Simulation summary

half-Heusler ScNiSb (+1% equibiaxial strain in (111), other strain components zero) was studied in AM05, where its theoretical bandgap energy equals 0.29 eV. In the lab, unstrained ScNiSb (F-43m) shows a band gap of 0.38 eV (Arrhenius fit of resistivity).